Simulation summary

r2SCAN predicts that Ga2Al3As4P [R3m] has an energy of formation of -0.6 eV/atom.
r2SCAN predicts that BaSrCa3Te5 [Cm] has an energy of formation of -2.0 eV/atom.
PBEsol predicts that Ta2NbCo6Cu3 [Immm] has a density of states within about 0.4 eV of the Fermi level of 0.556 states/eV per atom, a shear modulus (Hill average) of 61.61 GPa, a Young's modulus (Hill average) of 170.2 GPa, a highest zone-centre vibration of the computed cell of 268.8 cm⁻¹, an energy of mixing from NbCo2Cu and TaCo2Cu in the Fm-3m structure of 0.081 meV/atom and a Poisson's ratio (Hill average) of 0.382.
Hartree-Fock gives MgZnCdBeSe4 [I-4] a lowest optical phonon at the zone centre (negative if imaginary) of 79.30 cm⁻¹.
vdW-DF-C09 gives ordered Hf0.5Ti0.5SeTe [Pm] a density of states within about 0.2 eV of the Fermi level of 0.318 states/eV per atom.
PBEsol predicts that ZrTi2AlIn2 [I4/mmm] has an energy of formation of -0.3 eV/atom.
SCAN+rVV10 predicts that Ta2Pt3 [I4/mmm] has a volume of 16 Å³/atom.
LDA gives periclase (MgO) (+1% uniaxial strain along [001]) a volume of 9 Å³/atom. When unstrained MgO (Fm-3m) is measured, the volume is 9.33 Å³/atom (diffraction).